{"compound": "theta-tantalum nitride", "space_group": "P-6m2, No. 187", "system": "under 6 GPa", "method": "MS2", "mean atomic volume [Å³ per atom]": 11, "experimental value": "TaN (P-6m2) at ambient pressure: volume = 10.78 Å³/atom (diffraction)"}
{"compound": "WP", "space_group": "P63/mmc", "method": "DFT (PBE)", "mean atomic volume [Å³ per atom]": 15, "experimental value": "WP (Pnma): volume = 14.39 Å³/atom (diffraction)"}
{"compound": "w-aluminum nitride", "system": "under 1.5 GPa", "method": "MACE-MPA-0+D3(BJ) (machine-learned potential)", "mean atomic volume [Å³ per atom]": 10, "experimental value": "AlN (P63mc) at ambient pressure: volume = 10.43 Å³/atom (diffraction)"}
{"compound": "SiGe", "space_group": "P-6m2, No. 187", "system": "(0001) biaxial strain, ε = +1.2%", "method": "DFT (PBE)", "mean atomic volume [Å³ per atom]": 23}
{"compound": "zincblende indium phosphide", "space_group": "F-43m, No. 216", "system": "+2.4% uniaxial deformation along [110]", "method": "GFN1-xTB (tight binding)", "mean atomic volume [Å³ per atom]": 27, "experimental value": "unstrained InP (F-43m): volume = 25.27 Å³/atom (diffraction)"}
{"compound": "Au-Pd-Sn compound Au₂PdSn", "space_group": "P-6m2, No. 187", "method": "DFT (PBE)", "mean atomic volume [Å³ per atom]": 22}
{"compound": "VRuSi", "space_group": "F-43m", "method": "DFT (r2SCAN)", "mean atomic volume [Å³ per atom]": 15}
{"compound": "barium carbonate (BaCO₃)", "space_group": "R3m, No. 160", "method": "DFT (PBE)", "mean atomic volume [Å³ per atom]": 16, "experimental value": "BaCO3 (Pnma): volume = 15.23 Å³/atom (298 K, diffraction)"}